We ran DFT-r2SCAN on ordered Ga0.6Al0.4P [Cmc21] and found that its volume is 20.4 Å³ per atom. When MgInBr3 [Pnma] is calculated with r2SCAN+rVV10, the net moment is 0.00 μB per atom. When the (310) W2ReSi6 surface [Immm] is calculated with RPBE, the adsorption energy of C by RPBE is 1.68 eV, the adsorption energy of O by RPBE is -0.69 eV and the adsorption energy of C less that of O by RPBE is 2.37 eV. When LaNiZn [P-62m] is calculated with DFT-r2SCAN, the net moment is 0.00 μB per atom. When Ti5Sn2C4 [R-3m] is calculated with DFT-r2SCAN, the volume is 13.2 Å³ per atom. When a 3-fold coordinated fluorine atom in a 2 nm HfO2 dielectric (1.07 nm SiO2 underlayer, +0.4 V dipole) is calculated with HSE06 trap levels in a multiphonon trap-assisted tunnelling and Tsu-Esaki device model, the log10 of the gate leakage in A/cm² is -2.70. We ran PBEsol on Si: silicon with 3 N added and 1 Si removed, in charge state +1, structure edfeae and found that its energy from the start is -0.22 eV. When MgTeO3 [R-3] is calculated with HSE06+D3, the energy of formation is -1.80 eV per atom. We ran PBEsol rigid separation on the ZrN/HfO2/SiO2 heterostructure (t_HfO2 = 1.8 nm, t_SiO2 = 0.5 nm) whose cap, oxygen and contact planes respectively contain 1 Y, 3 vacant site(s) and 4 vacant site(s) and found that its work of separation is 8.68 J/m². When YTiO2N [Cc] is calculated with DFT-r2SCAN, the density is 5.18 g/cm³ and the cohesive energy is 6.82 eV/atom. We ran r2SCAN on lithium-doped SnS containing 50 mol% SnSe, with a dopant concentration of 10^19.6 cm⁻³, grown at 450 °C and anion share 1 and found that its log10 of the holes per cm³ is 19.96, its log10 of the compensating charge per cm³ is 13.05 and its supersaturation is -0.164 eV. When the (103) SmNi2Si2 surface [I4/mmm] is calculated with PET-MAD, the transition-state energy for splitting N2 by a learned potential, which relaxed the structures is 0.84 eV, the adsorption energy of whole N2 by a learned potential, which relaxed the structures is -0.59 eV and the energy of N2's fragments side by side by a learned potential, which relaxed the structures is -1.34 eV. We ran DFT-r2SCAN on KLaF4 [I41/amd] and found that its energy of formation is -4.02 eV per atom. Measurements on NaMoO2(PO4) (P21/c) find a volume of 12.76 Å³/atom (diffraction). We ran DFT-r2SCAN on NaMoO2(PO4) [Fddd] and found that its volume is 14.5 Å³ per atom. We ran r2SCAN+D4 on the (010) surface of ZnSbO2Br [Cmcm] and found that its ionization potential is 7.62 eV. When Sc2Ag [Pnma] is calculated with DFT-r2SCAN, the net moment is 0.00 μB per atom. We ran BEEF-vdW on SrTbAl4 [R-3m] and found that its volume is 21.7 Å³ per atom. We ran DFT-r2SCAN on AcPtSi [I41md] and found that its density is 10.48 g/cm³, its energy above competing phases is -59 meV/atom, its cohesive energy is 5.80 eV/atom and its states at Fermi level is 0.62 per eV per atom. We ran DFT-r2SCAN on YScPd2 [Fm-3m] and found that its computed band gap is 0.00 eV. When ATO-framework SiO2 at T = 355 K and P = 0.8 bar is calculated with PBE-D3(BJ), the energy above the quartz form is 8.5 kJ/mol per T. As measured, Lu2CdSe4 (spinel, Fd-3m) has a density of 6.76 g/cm³ (X-ray density). We ran r2SCAN+rVV10 on Lu2CdSe4 [P2/c] and found that its density is 6.93 g/cm³, its energy above competing phases is 44 meV/atom and its cohesive energy is 4.71 eV/atom. When CAN-SiGeO4 with 9 bridging CF2 groups is calculated with PBE perturbation theory for the electronic part and Born charges, with r2SCAN-D4 force constants, the static permittivity is 3.80. When Sm2SeF4 [R-3m] is calculated with a learned potential, on slabs that it relaxed and DFT didn't, the mean surface energy of the equilibrium shape, from slabs that a learned potential relaxed and DFT didn't is 0.81 J/m², the share of the equilibrium shape on its main form of face, from slabs that a learned potential relaxed and DFT didn't is 43 %, the flatness of the equilibrium shape, from slabs that a learned potential relaxed and DFT didn't is 1, the elongation of the equilibrium shape, from slabs that a learned potential relaxed and DFT didn't is 1.15 and the sphericity of the equilibrium shape, from slabs that a learned potential relaxed and DFT didn't is 0.93. We ran DFT-r2SCAN on CaMo6S8 [R-3] and found that its net moment is 0.00 μB per atom. When the (20-21) YIr3B2 surface [P6/mmm] is calculated with r2SCAN+rVV10, the surface energy is 2.40 J/m². As measured, CaLu2S4 (Pnma) has a volume of 22.62 Å³/atom (diffraction). When CaLu2S4 [Imma] is calculated with DFT-r2SCAN, the volume is 24.0 Å³ per atom. We ran r2SCAN+rVV10 on Th3BS [P3m1] and found that its largest atomic moment is 0.14 μB, its magnetisation is 0.11 T, its size of the spin polarisation at Fermi level is 32 % and its lead of parallel spins over the best other order is 23 meV per magnetic atom. When Zr3Sn8O22 [P21] is calculated with DFT-HSE06, the computed least direct gap is 4.17 eV. We ran DFT-r2SCAN on SrSmAl4 [F-43m] (remark: 4f moments left out) and found that its net moment is 0.00 μB per atom. We ran HSE06+D3 on phase II PCl5 and found that its computed band gap is 3.32 eV. We ran r2SCAN on SnS:Na ([Na] = 10^20.1 cm⁻³, growth temperature 600 °C, anion share 0.9) (remark: in holes, at the solubility limit) and found that its log10 of the doping limit per cm³ is 20.63. We ran DFT-HSE06 on Cs3TaS4 [I-43m] and found that its computed band gap is 3.68 eV.